Formula; Symmetry; Case; experiment; Functional; Result
Nb6IrPt; Pm-3; -; -; PBEsol; bulk elastic modulus 232 GPa
Ta2Pb; Cmcm; -; -; SG4; N(E) within ~0.2 eV of E_F 0.542 states/eV per atom
SrCd2O3; Immm; -; -; r²SCAN; "D_calc 6.610 g/cc; mean nearest-neighbour distance 2.295 angstrom; cell length a 3.405 angstrom; lattice constant b 4.594 angstrom; c-axis lattice parameter 11.58 angstrom; mean distance between the cadmium site and the 5 closest atoms 2.277 angstrom"
orthorhombic zinc monoarsenide; -; at 4 GPa; ZnAs (Pbca) at ambient pressure: volume = 19.46 Å³/atom (100 K, diffraction); r²SCAN; mean atomic volume 18.5 Å3/atom
HfPt6Si4; P-6m2; -; -; HSE06; wavenumber of the lowest-lying optical phonon at the Brillouin zone centre (negative if imaginary) 23.61 cm-1
InCu3O2; R-3m; at 15 GPa; -; PBEsol; "N(E) within ~0.2 eV of E_F 0.162 states/eV per atom; Drude ħω_p (rms average over x, y and z) 2.938 eV; Drude ħω_p (ab-plane component) 3.269 eV; c-axis Drude plasma frequency 2.126 eV; orientationally averaged ρλ figure of merit 33.42 10⁻¹⁶ Ω m²; in-plane ρλ product 27.89 10⁻¹⁶ Ω m²"
CdZnSSe; Pmm2; +2.4% biaxial strain in the (001) plane; -; r²SCAN; "total energy per atom referenced to zero strain 5.115 meV/atom; half-trace of the in-plane stress tensor (compression negative) 1.441 GPa"
CaMg3; Fm-3m; -; -; SCAN; E_form -0.04 eV atom⁻¹
Zn3SiAl; P63mc; -; -; SG4; mean atomic volume 14.8 Å3/atom
Hf2PtSe4Te2; P3m1; -; -; optB88-vdW; N(E) within ~0.2 eV of E_F 0.180 states/eV per atom
LaY3Pd4O10; Pm; -2.4% biaxial strain in the (001) plane; -; HSE06; calculated VBM–CBM gap 3.08 eV
Cd3MgS3Te; R3m; -; -; LC-ωPBE; "calculated minimum direct band gap 6.745 eV; shear modulus (VRH average) 18.92 GPa; isotropic Young's modulus in the Voigt–Reuss–Hill (VRH) scheme 51.46 GPa; elastic constant C11 91.85 GPa; elastic constant C12 48.28 GPa; elastic constant C13 43.59 GPa"
CsNaS2; Imm2; -; -; PBEsol; ε(0) 5.6
Ag2Bi2O2SSe; P4mm; -; -; r²SCAN+D3(BJ); mean atomic volume 18.1 Å3/atom
La2Mn2O3Te2; I4/mmm; -2.4% biaxial strain in the (100) plane; -; r²SCAN; magnetization M 0.00 μ_B/atom
Ga6P2As3Sb; P-4m2; +1% biaxial strain in the (001) plane; -; HSE06; calculated VBM–CBM gap 1.20 eV